| compound | space group | system | method | remark | average volume per atom [A^3/atom] | observed |
|---|---|---|---|---|---|---|
| TiNbMoCo | Imm2 | - | r2SCAN+rVV10 | - | 14.9 | - |
| Co₂In₃Ni | I4/mmm | ordered I4/mmm structure with 56% unlike-atom pairs | PBEsol | - | 14.7 | - |
| Fe3Co4Pd | Pm | +0.75% biaxial strain in the (001) plane | EAM (force field) | - | 11.7 | - |
| HfCr6P4 | P-6m2 | - | vdW-DF3-opt1 | - | 12.2 | - |
| Ag₄CdHgS₄Se₄Sn₂ | P1 | 3 GPa | HSE06 | - | 25.1 | - |
| VCrCo6 | P-6m2 | - | r2SCAN | - | 10.3 | - |
| Cu₂GeSeTe₂ | Cmc2₁ | - | SevenNet-0 (machine-learned potential) | - | 25.8 | - |
| Kr | Fm3̄m | 2 GPa | HSE06+D3 | - | 38.0 | - |
| Ge₄MoNi₂Zr | P4mm | - | SevenNet-l3i5 (machine-learned potential) | doubtful: it relaxed to a cell whose proportions differ from the given one's by over 8% | 15.3 | - |
| HfZr2O6 | P-3m1 | - | LDA | - | 10.5 | - |
| Bi₄Co₃IrTi₄ | P4̄3m | - | HSE06 | - | 18.2 | - |
| NaLi2AcP2 | P-3m1 | -0.8% uniaxial strain along [0001] | HSE06 | - | 20.0 | - |
| N₅Nb₄Ta | R3̄m | 4.5 GPa | PBEsol | - | 10.4 | - |
| FeGd₂MgO₆ | C2/m | 6 GPa | PET-OMat-S (machine-learned potential) | - | 10.9 | - |
| SrTe₄YZn₂ | P2/m | - | PBEsol | - | 28.2 | - |
| Si5CSn4 | R3m | - | PBEsol | - | 23.3 | - |
| Al₂LaO₆Sc | Imm2 | -1.6% isotropic strain within the (001) plane | MACE-MPA-0 (machine-learned potential) | - | 10.3 | - |
| CO2 | Fm-3m | - | TPSS | - | 7.6 | CO2 (Pa-3): volume 14.82 Å³/atom (150 K, diffraction) |
| FeCoSi | Pnma | at 5 GPa | r2SCAN | doubtful | 10.7 | - |
| Lu2SnO | P4/nmm | - | r2SCAN | - | 20.7 | - |
| BiZr | P2₁3 | - | HSE06 | - | 24.1 | BiZr (Cmcm): volume 24.80 Å³/atom (293 K, diffraction) |
| O₂Se | Pmc2₁ | 2 GPa | rev-vdW-DF2 | - | 13.3 | O2Se (P42/mbc) at ambient pressure: volume 14.65 Å³/atom (173 K, diffraction) |
| C₃Ga₂Zr₅ | R3̄m | - | TM | - | 16.0 | - |
| Mo₂Nb₃Ru | Cmmm | +1.5% isotropic strain within the (001) plane | PBEsol | - | 16.3 | - |
| Au₆BiNi | P4/mmm | - | HSE06 | - | 18.2 | - |
| D03 Ni₃Sn | - | 16 GPa | r2SCAN | - | 11.7 | Ni3Sn (Fm-3m) at ambient pressure: volume 13.37 Å³/atom (diffraction) |
| Pb₂SSn₂Te₃ | P4/mmm | - | SCAN | - | 31.3 | - |
| Al₆CaPd | P4/mmm | - | PET-OMAD-S (machine-learned potential) | - | 19.1 | - |
| CsO₂Rb | Aem2 | ordered C2 structure with 50% unlike-atom pairs | SevenNet-l3i5 (machine-learned potential) | - | 24.9 | - |
| Ge₃SSe₃Sn | Cm | - | PBEsol+U | - | 22.4 | - |
| In₉Mn₃Y | C2/m | - | r2SCAN | doubtful | 22.3 | - |
| Sr4In2Zn6Sn3Ge5 | Fmm2 | +0.75% biaxial strain in the (001) plane | r2SCAN+rVV10 | - | 23.0 | - |